DFT results

Q: What does DFT-PBEsol give for Ag2ZnPbTe4 [I-42m] (remark: without LO-TO splitting)?
A: The ω<sub>max</sub>(Γ) is 182 cm⁻¹.

Q: What does DFT-PBEsol give for InGa2P3 [P63mc] (remark: without LO-TO splitting)?
A: The ω<sub>max</sub>(Γ) is 380 cm⁻¹.

Q: What does DFT-PBEsol give for InGa<sub>3</sub>P<sub>4</sub> [Pm] (under 1.5 GPa pressure) (remark: without LO-TO splitting)?
A: The ω<sub>max</sub>(Γ) is 388 cm⁻¹.

Q: What does EAM (force field) give for CoAuCu [P3m1] (biaxial ε<sub>∥</sub> = +2%, (11-20) plane) (remark: without LO-TO splitting)?
A: The ω<sub>max</sub>(Γ) is 219 cm⁻¹.

Task: estimate the DFT-PBEsol result for YMoN<sub>3</sub> [Ama2] (biaxial ε<sub>∥</sub> = +0.75%, (010) plane) (remark: without LO-TO splitting).
Answer: ω<sub>max</sub>(Γ) 911 cm⁻¹

Task: estimate the HSE12 result for VWRhNi [Pmmm] (with the lattice vectors of VWRhPt) (remark: doubtful; without LO-TO splitting).
Answer: ω<sub>max</sub>(Γ) 262 cm⁻¹

Q: What does EAM (force field) give for AuAg<sub>4</sub> [Immm] (remark: without LO-TO splitting)?
A: The ω<sub>max</sub>(Γ) is 166 cm⁻¹.

Task: estimate the vdW-DF-cx result for LaYCN<sub>2</sub>O<sub>2</sub> [P3m1] (remark: without LO-TO splitting).
Answer: ω<sub>max</sub>(Γ) 2076 cm⁻¹

Task: estimate the DFT-PBEsol result for Al<sub>2</sub>AsSb [R3m] (remark: without LO-TO splitting).
Answer: ω<sub>max</sub>(Γ) 356 cm⁻¹

Task: estimate the DFT-PBEsol result for Sc2AlF9 [P-3m1] (remark: without LO-TO splitting).
Answer: ω<sub>max</sub>(Γ) 686 cm⁻¹

Q: What does DFT-r2SCAN give for Sn2GeSiO8 [C2/m] (remark: without LO-TO splitting)?
A: The ω<sub>max</sub>(Γ) is 833 cm⁻¹.

Q: What does DFT-PBEsol give for cubic boron nitride (remark: without LO-TO splitting)?
A: The ω<sub>max</sub>(Γ) is 1047 cm⁻¹.
When it is measured, the highest zone-centre phonon is 1054 cm⁻¹.